First-principles data

- ErCoSn (space group Pnma): r2SCAN cell volume per atom 20 Å3/atom; vs experiment: volume 19.81 Å³/atom (diffraction)
- Rb2Ge2O5 (space group C2/c): HSE06 cell volume per atom 19 Å3/atom
- Ba<sub>8</sub>HfTi<sub>7</sub>O<sub>24</sub> (space group I4mm, tetragonal): r2SCAN+rVV10 cell volume per atom 13 Å3/atom
- SnIrS (space group P21/c): r2SCAN cell volume per atom 19 Å3/atom
- V<sub>4</sub>SiC<sub>2</sub> (space group P6<sub>3</sub>/mmc, hexagonal): r2SCAN cell volume per atom 11 Å3/atom
- Li<sub>2</sub>BaS<sub>2</sub> (space group P-3m1, trigonal): r2SCAN cell volume per atom 23 Å3/atom
- SiTe (space group Cmc21): vdW-DF3-opt2 cell volume per atom 28 Å3/atom
- SbSe (space group P-3m1, trigonal): r2SCAN+rVV10 cell volume per atom 28 Å3/atom
- Hf3B3C (space group Cmcm): r2SCAN cell volume per atom 12 Å3/atom
- TbCu4Ag (space group F-43m, No. 216): r2SCAN cell volume per atom 15 Å3/atom
- Sm3BiO6 (space group R-3): r2SCAN cell volume per atom 17 Å3/atom
- AlHf<sub>4</sub>N<sub>3</sub> (space group P6<sub>3</sub>/mmc, hexagonal): r2SCAN cell volume per atom 14 Å3/atom
- trigonal HfMo<sub>2</sub>O<sub>8</sub> (space group P-3m1, trigonal): HSE06 cell volume per atom 18 Å3/atom
- Hf2ZrN (space group Cmmm): r2SCAN cell volume per atom 18 Å3/atom
- HfZr<sub>3</sub>O<sub>8</sub> (space group P1, triclinic): r2SCAN cell volume per atom 11 Å3/atom
- NdPdCd (space group P-62m, hexagonal): r2SCAN cell volume per atom 23 Å3/atom
- AgAlSeS (space group Cc, monoclinic): HSE06 cell volume per atom 23 Å3/atom
- In12Al4O24F (space group R-3), no spin: r2SCAN+rVV10 cell volume per atom 12 Å3/atom
- Ge<sub>3</sub>Si<sub>13</sub> (space group P1, triclinic): HSE06 cell volume per atom 21 Å3/atom
- CaYCu<sub>3</sub> (space group Cmcm, orthorhombic): r2SCAN cell volume per atom 20 Å3/atom
- Fe<sub>3</sub>Co<sub>4</sub>Ga (space group Im-3m, cubic): r2SCAN cell volume per atom 11 Å3/atom
- 2H-LiTaS2 (space group P63/mmc): r2SCAN cell volume per atom 16 Å3/atom
- Pt<sub>6</sub>ZnIn (space group Fm-3m, cubic): r2SCAN cell volume per atom 16 Å3/atom
- OsSbTe (space group P2<sub>1</sub>/c, monoclinic): r2SCAN+rVV10 cell volume per atom 22 Å3/atom
- AgInW<sub>2</sub>O<sub>8</sub> (space group P2/c, monoclinic): r2SCAN+rVV10 cell volume per atom 12 Å3/atom; vs experiment: volume 12.95 Å³/atom (diffraction)
- SrCaTbBiO<sub>6</sub> (space group P2<sub>1</sub>, monoclinic): r2SCAN+rVV10 cell volume per atom 14 Å3/atom
- ScNb<sub>4</sub>C<sub>4</sub> (space group C2/m, monoclinic): r2SCAN cell volume per atom 13 Å3/atom
- La<sub>3</sub>Re<sub>2</sub>O<sub>9</sub> (space group P-1, triclinic): r2SCAN cell volume per atom 14 Å3/atom; vs experiment: volume 13.81 Å³/atom (diffraction)
- Sc<sub>4</sub>GeSe<sub>3</sub> (space group P2/c, monoclinic): r2SCAN cell volume per atom 21 Å3/atom
- Sr7GeNb16O32 (space group Cm): r2SCANh cell volume per atom 13 Å3/atom
- GdIrAl2 (space group Cmcm): r2SCAN cell volume per atom 19 Å3/atom
- CsBiCdTe<sub>3</sub> (space group Cmcm, orthorhombic): r2SCAN+rVV10 cell volume per atom 38 Å3/atom